crystal & space group & system & theory & V/N [Å³ per atom] & experimental value \\
\hline
LaLuO3 & I4/mcm, no. 140 & - & DFT-PBE & 14.9 & - \\
Sn3GeSe8 & P2/m, no. 10 & - & PET-MAD-S 1.6+D3(BJ) (machine-learned potential) & 25.3 & - \\
rock salt LiBr & - & at 0.5 GPa & SevenNet-0 (machine-learned potential) & 20.6 & LiBr (Fm-3m) at ambient pressure: volume = 20.81 Å³/atom (diffraction) \\
TiVC2 & R-3m & - & DFT-r2SCAN & 9.5 & - \\
TaNbAs2 & Imm2, no. 44 & - & DFT-PBEsol & 17.1 & - \\
MnS & P6_3/mmc, no. 194 & at 6 GPa & PET-OMat-S (machine-learned potential) & 14.0 & MnS (F-43m) at ambient pressure: volume = 21.95 Å³/atom (diffraction) \\
IrCuAl & P3m1, no. 156 & at 9 GPa & DFT-r2SCAN & 13.0 & - \\
TiVGa5 & Pmc2_1, no. 26 & - & DFT-PBE & 16.2 & - \\
TaTi3Te8 & P-3m1, no. 164 & - & DFT (LDA) & 24.7 & - \\
Pd3P2S8 & P-3m1, no. 164 & - & PBE+D3(BJ) & 22.3 & volume = 22.54 Å³/atom (diffraction) \\
Co6TiSiGe5 & P6mm, no. 183 & +0.75% uniaxial deformation along [0001] & MACE-MPA-0 (machine-learned potential) & 13.0 & - \\
In3GaSe3S & P3m1 & +1.2% biaxial strain in the (0001) plane & r2SCAN+rVV10 & 27.8 & - \\
GeSiO4 & P2 & -0.5% uniaxial strain along [001] & DFT-r2SCAN & 13.0 & - \\
MgLaScO4 & I4mm, no. 107 & - & DFT (LDA) & 11.7 & - \\
BaHfZn2 & P4/mmm, no. 123 & - & DFT-r2SCAN & 23.5 & - \\
B11 TiAg & P4/nmm, no. 129 & at 6 GPa & DFT-PBEsol & 15.9 & TiAg (P4/mmm) at ambient pressure: volume = 17.17 Å³/atom (diffraction) \\